Crystal & Symmetry & Case & lab value & Functional & Remark & Calculated minimum vertical band gap [eV] \\
\hline
rock-salt sodium bromide & - & - & band gap = 7.1 eV & HSE06 & - & 5.302 \\
LuF3 (lutetium(III) fluoride) & P-3c1 & +1.2% uniaxial strain along [0001] & - & HSE06@PBE & - & 10.74 \\
LaBiGa2O6 & P4/mmm & at 3 GPa & - & HSE06@PBE & - & 4.281 \\
ordered MgSn0.5Si0.5N2 & C2 & at 8 GPa & - & HSE06@PBE & - & 3.835 \\
MoSSe & P-6m2 & -2.4% biaxial strain in the (0001) plane & - & PBE+D3(BJ) & - & 1.205 \\
ordered Ba0.5Sr0.5TiO3 & Fm-3m & +3.38% shear strain between [001] and [110] & Ba0.5Sr0.5TiO3 (alloy, Pm-3m): smallest direct gap = 3.96 eV (film, optical transmittance) & PBE & - & 1.661 \\
YLuAl2O6 & P-3m1 & - & - & PBE & - & 3.929 \\
Ba2SrSO6 & Fm-3m & - & - & PBE0@PBE & - & 6.443 \\
GeSi5 & P3m1 & - & - & PBE0 & - & 2.822 \\
ordered In0.25Ga0.75P & P-4m2 & on the lattice of InGa3As4 & - & PBEsol0 & - & 1.958 \\
RbBe2BO3F2 & R32 & -2% uniaxial strain along [0001] & unstrained RbBe2BO3F2 (R32): optical gap = 8.18 eV (UV absorption edge) & LDA & - & 5.941 \\
In3AlP4 & Amm2 & - & In3AlP4 (alloy, P63mc): band gap = 2.05 eV (nanostructure, 300 K, cathodoluminescence) & HSE06+D3(BJ) & - & 1.785 \\
YBi2O4Cl & P4/mmm & +2.25% uniaxial strain along [001] & - & revTPSS & - & 1.765 \\
ordered In0.125Ga0.875P0.625As0.375 & Cm & -1% uniaxial strain along [010] & - & HSE06@PBE & doubtful: the k-mesh, or the interpolation on it, may be too coarse & 1.562 \\
Hf2TiS3Se3 & - & two-dimensional structure & - & HSE06 & - & 1.080 \\
HfZr2O6 & I4/mmm & at 1.5 GPa & - & PBE & - & 3.594 \\